Calculated properties

Formula & Symmetry & Case & Method & Remark & Result & measured \\
\hline
AuCa$_{4}$Cu$_{3}$ & Pmm2, No. 25 & - & LDA & - & heat of formation -0.23 eV per atom & - \\
MnCo2Sn & Fm-3m & +3% uniaxial strain along [110] & OFR2 & - & D(E) averaged from about 0.2 eV below to about 0.2 eV above E$_{F}$ 0.350 states/eV per atom; Fermi-surface average of v$_{F}$ 5.196 10⁵ m/s; spin polarization near the Fermi level 71.81 %; largest local spin magnetic moment μ$_{spin}$ 3.243 μB & unstrained MnCo2Sn (L2_1, Fm-3m): ordered moment = 3.6 μB (for Mn) \\
Cs$_{2}$HgSe$_{2}$ & C2/m, No. 12 & +2.4% biaxial strain parallel to (001) & HSE06 & - & calculated E$_{g}$ 2.48 eV & Cs2HgSe2 (Pbam): optical gap = 3.0 eV (at an unstated temperature, by diffuse reflectance, on a powder) \\
Ga4Al3P2As5 & Imm2 & at 4 GPa & OFR2 & - & calculated E$_{g}$ 1.44 eV & - \\
Nb$_{3}$S$_{4}$Se$_{4}$Ti & P3m1, No. 156 & P = 3 GPa & r²SCAN+D3(BJ) & - & a-axis length 3.369 angstrom; cell length c 24.11 angstrom; density ρ 5.401 g cm⁻³; ⟨d$_{NN}$⟩ 2.491 angstrom; shortest Ti–X distance (X in the first shell) 2.402 angstrom; longest Ti bond length in the first coordination shell 2.559 angstrom & - \\
MgHfN2 & P3m1 & -1.5% biaxial strain in the (11-20) plane & GLLB-SC & - & calculated E$_{g}$ 4.30 eV & - \\
CsI$_{3}$Pb & Cmcm, No. 63 & keeping the TlPbI$_{3}$ lattice & AM05 & - & m$_{h}$* (harmonic average over directions) 0.412 m_0 & - \\
BInP$_{2}$ & P3m1, No. 156 & - & PET-OMat-S (machine-learned potential) & - & lowest optical-branch frequency at the BZ center (negative for an imaginary mode) 75.47 cm^-1 & - \\
MoPd$_{12}$ & Im$\bar{3}$, No. 204 & - & PET-OMat-S (machine-learned potential) & without LO-TO splitting & highest-frequency Γ mode without LO–TO splitting 210 cm^-1 & - \\
MnCo8Pt2Pd & Amm2 & - & MACE-MPA-0 (machine-learned potential) & without LO-TO splitting & highest-frequency Γ mode without LO–TO splitting 228 cm^-1 & - \\
ordered Ag$_{5}$Te$_{2}$Se$_{0.5}$S$_{0.5}$ & #5 & - & PBEsol & - & average volume per atom 24.2 Å³/atom & - \\
SSnU & P4/nmm, No. 129 & - & HSE06 & doubtful: the cells may be in different spin or electronic states, so their differences needn't come from the stated change & average volume per atom 24.5 Å³/atom & - \\